Formula & Space group & System & experiment & Functional & Cell volume per atom [Å^3/atom] \\
\hline
WTi5C6 & P-6m2 & - & - & DFT-HSE06 & 10.5 \\
cubic Sr$_4$As & #221 & - & - & WC & 43.4 \\
tetragonal NaGaSnO$_4$ & #82 & - & - & DFT-HSE06 & 16.3 \\
triclinic AuInTe$_2$ & #1 & - & - & DFT (LDA) & 28.1 \\
cubic PdAl$_2$ & #225 & - & - & PET-OMat-S (machine-learned potential) & 17.5 \\
Sr2Ag2AsPO8 & Amm2 & - & - & PET-MAD-S 1.6 (machine-learned potential) & 14.6 \\
trigonal GaAl$_2$PAs$_2$ & #156 & - & - & DFT-PBEsol & 22.0 \\
ZrWMo & I4mm & - & - & r2SCAN+rVV10 & 17.5 \\
Hf2CAs & P63/mmc & - & - & LAK & 16.1 \\
trigonal BaMgHg$_2$Al$_2$ & #164 & - & - & DFT-r2SCAN & 25.0 \\
NaCl-type calcium telluride & - & - & volume = 31.93 Å³/atom (diffraction) & DFT (LDA) & 30.1 \\
Ge3Ga3Sb3Se2S & P31m & - & - & r2SCAN+D3(BJ)-ATM & 27.0 \\
orthorhombic B$_4$P$_3$N & #44 & +3% biaxial strain in the (010) plane & - & rVV10 & 15.9 \\
ErNbSi & P4/nmm & - & - & DFT-PBEsol & 20.2 \\
tetragonal Ta$_3$PdZn$_2$ & #123 & - & - & DFT-PBEsol & 15.6 \\
tetragonal MgCdAt$_4$ & #88 & - & - & DFT (LDA) & 41.3 \\